Simulation summary

formula  symmetry  system  expt.  functional  remark  result
Mg₄La₂PtCd  Amm2  -  -  r²SCAN  -  volume 25.1 Å³/atom
Na₃CrH₆  C2/m  -1.5% biaxial strain parallel to (001), zero out-of-plane strain  -  HSE06  -  onset of strong absorption (10 per μm) 5.353 eV; reflectance at 589 nm 8.019 %; refractive index at 589 nm 1.790; extinction coefficient at 589 nm 0.000; refractive index at 193 nm 2.086; extinction coefficient at 193 nm 1.217
MnAu₅Ag₂  I4/mmm  -  -  SevenNet-0 (machine-learned potential)  -  bulk modulus 108 GPa
LaLi₃Al₂  P6/mmm  uniaxially strained by +1% along [11-20]  -  PBEsol  -  energy relative to the unstrained cell -1.018 meV/atom; uniaxial stress, positive in tension -1.359 GPa
Zn₅SnS₅Se  Pm  -  -  PBEsol  -  mean distance from the Zn site to its 6 nearest neighbours 2.794 Å
Ti₃Nb₃Ir₂  Pmm2  -  -  PET-OMat-S (machine-learned potential)  -  shear modulus (Hill average) 70.48 GPa; Young's modulus (Hill average) 188.4 GPa; Poisson's ratio (Hill average) 0.336; longitudinal speed of sound in a polycrystal 5.322 km/s; transverse speed of sound in a polycrystal 2.643 km/s; elastic Debye temperature 346.2 K
YPdAl₅  P4/mmm  uniaxial [100] strain of +1%, laterally clamped  -  r²SCAN  -  mean distance to the nearest neighbour 2.682 Å; shortest distance from Y to its first shell of neighbours 2.979 Å; longest distance from Y to its first shell of neighbours 3.059 Å
LaPt2Ga2  P4/nmm  -  -  HSE06  doubtful: the cell is unstable against strain in DFT  elastic constant C11 143.4 GPa; elastic constant C12 97.78 GPa; elastic constant C13 120.6 GPa; elastic constant C33 166.6 GPa; elastic constant C44 51.88 GPa
lutetium scandate (LuScO₃)  R3m  -  -  PBEsol  -  lowest optical phonon at the zone centre (negative if imaginary) 117.1 cm⁻¹
AcCd₂BiO₆  R3  -  -  PBEsol  -  mean electron mass 0.25 m_e
GeCSn6  Cmm2  -  -  PET-MAD-S 1.6 (machine-learned potential)  -  lowest optical phonon at the zone centre (negative if imaginary) -173.9 cm⁻¹
SbSe₂  Pa-3  -  -  r2SCAN+D3(BJ)  -  density of states within about 0.4 eV of the Fermi level 0.755 states/eV per atom; energy relative to the C2/m structure 226.6 meV/atom
Ag₂HgSnSe₂Te₂  C2  -  -  r2SCANh  -  calculated smallest direct gap 0.414 eV
LaNi3PtIn6  Amm2  -  -  HSE06  -  density of states within about 0.4 eV of the Fermi level 0.341 states/eV per atom
MoSn2S2Se4  P3m1  -  -  rev-vdW-DF2  -  energy of formation -0.36 eV/atom
BaMgAuSi₂  I-4m2  -  -  PBEsol  without LO-TO splitting  top optical phonon 355 cm-1
LaYO3  Imma  +2% biaxial strain in the (100) plane, other dimensions held  -  HLE16  -  hole mass (harmonic mean over directions) 1.654 m_e
gallium sesquisulfide (Ga₂S₃)  I4₁md  uniaxially strained by +1% along [001]  -  PBEsol+D3  -  mean electron mass 0.29 m_e
ordered SiAs₀.₅P₀.₅  Amm2  constrained to the Ge₂AsP lattice  -  r²SCAN  -  calculated band gap 0.00 eV
Mg5Se4Te  I4/m  -  -  GLLB-SC  -  hole mass (harmonic mean over directions) 0.435 m_e
C₁₆H₃₀Si₂  P-1  under an applied pressure of 0.5 GPa  -  rVV10  doubtful: two programs disagree under rVV10  mean electron mass 5.44 m_e
MoSi4C5  R3m  +1% biaxial strain in the (0001) plane, other dimensions held  -  r²SCAN  -  density of states within about 0.2 eV of the Fermi level 0.127 states/eV per atom; energy relative to the unstrained cell 3.865 meV/atom; mean in-plane stress, positive in tension 5.718 GPa
Ba₂Au₃Pb₄As  P-4m2  -  -  vdW-DF-cx  -  energy of formation -0.43 eV/atom
CrN  P63/mmc  -  CrN (Fm-3m): formation enthalpy = -117.2 kJ/mol (298 K)  MACE-MPA-0 (machine-learned potential)  -  energy of formation -0.47 eV/atom
Sr2Hg2As3  C2/m  -  -  PBEsol  -  volume 25.8 Å³/atom
molybdenum disulphide (MoS₂)  P4₂/mnm  -  -  PBEsol  -  density of states within about 0.2 eV of the Fermi level 0.559 states/eV per atom
AlB2-type chromium diboride  P6/mmm  -  bulk modulus = 228 GPa  PBEsol  -  bulk modulus 271 GPa
Ba2SnTe3  P-3m1  -  -  HSE06  -  energy of formation -1.41 eV/atom
MnPd2In  Fm-3m  +3% biaxial strain in the (001) plane  -  PBEsol  -  volume 15.7 Å³/atom
ZrCo₆Pb₄Si₂  P-6m2  -  -  PBEsol  -  energy of formation 0.09 eV/atom
Y₄AsP₂Se  P2/m  -  -  r²SCAN  -  bulk modulus 87 GPa
ordered FeSbSe₀.₇₅S₀.₂₅  P1  under an applied pressure of 5 GPa  -  HSE06  -  calculated band gap 1.24 eV